DFT results

[WC] Li3Lu2ScSe6 (space group P-31m): reciprocal of the direction-averaged inverse hole effective mass = 0.357 m_e
[DFT-HSE06] NbTa2C2 (space group R-3m): mean atomic volume = 13 Å^3/atom
[DFT-PBEsol] RbCuSe (space group P63/mmc): electron band mass = 0.08 m_e
[PET-OMAD-S (machine-learned potential)] Cr4Ru (space group I4/m), (001)-plane biaxial strain: +2%: lowest Γ-point phonon frequency excluding acoustic modes (imaginary reported as negative) = 145.2 cm^-1
[DFT-HSE06] Mg4Hg2TeS5 (space group P1): mean atomic volume = 25 Å^3/atom
[B1WC] rhombohedral perovskite lanthanum gallium oxide, uniaxial strain ∥ [1-100]: +2.4%: calculated band gap = 5.0 eV [experiment: unstrained LaGaO3 (orthorhombic perovskite, Pnma): band gap 4.4 eV]
[DFT-PBEsol] Sc2AuCuGe2 (space group P3m1) (remark: doubtful): room-temperature resistivity = 44 micro-ohm cm
[WC] aluminium (space group Fm-3m): mean atomic volume = 16 Å^3/atom [experiment: volume 16.60 Å³/atom (diffraction)]
[DFT-PBEsol] CaMgAu2 (space group P4/mmm): stiffness matrix element C13 = 56.93 GPa, stiffness matrix element C33 = 115.8 GPa, stiffness matrix element C44 = 33.74 GPa, νH = 0.327, polycrystalline longitudinal sound velocity = 3.375 km/s, transverse acoustic velocity vT in polycrystalline form = 1.712 km/s
[DFT-HSE06] Zr2CuSn (space group P4/mmm): Debye temperature derived from elastic moduli = 281.4 K
[DFT-r2SCAN] Fr2LuAgBr6 (space group Fm-3m), uniaxial strain ∥ [110]: -1.5%: D_calc = 5.713 g cm⁻³, average distance from each atom to its closest neighbor = 2.983 Å, minimum first-shell coordination distance d_min of Ag = 2.847 Å, longest Ag–neighbour distance in the first coordination sphere = 2.892 Å, mean transverse normal strain = 0.489 %
[PET-OMat-S (machine-learned potential)] Sc2Zr2FeRuCo2 (space group I4mm), (001)-plane biaxial strain: +1.2%: E(ε) − E(0) = 4.043 meV/atom, average in-plane stress (tensile positive) = 3.299 GPa